When FeMg2Al3Ga3 (space group P-62m) is calculated with MACE-MPA-0 (machine-learned potential), the volume per atom is 17.1 Å³/atom.

When Al3B5N5Sb3 (space group P3m1) is calculated with SCAN+rVV10, the volume per atom is 12.1 Å³/atom.

We ran r²SCAN on TaCo6Ge5 (space group Cmmm) and found that its volume per atom is 12.6 Å³/atom.

When MnCoNi2 intermetallic (space group Pmmm) ((001) biaxial strain, ε = -0.75%) is calculated with MEAM (force field), the volume per atom is 11.2 Å³/atom.

When gold tin antimonide (Au2SnSb) (space group P4/mmm) (uniaxially strained by +1.6% along [110]) is calculated with revTPSS, the volume per atom is 22.8 Å³/atom.

When Be2Zn2STe3 (space group R3m) is calculated with r²SCAN, the volume per atom is 23.3 Å³/atom.

We ran GGA-PBEsol on thallium nickel aluminum fluoride (TlNiAlF6) (space group P312) and found that its volume per atom is 15.3 Å³/atom.

When alpha-tungsten trioxide (space group P4/nmm) is calculated with vdW-DF3-opt2, the volume per atom is 14.0 Å³/atom. Measurements on WO3 (P4/nmm) find a volume of 13.83 Å³/atom (diffraction).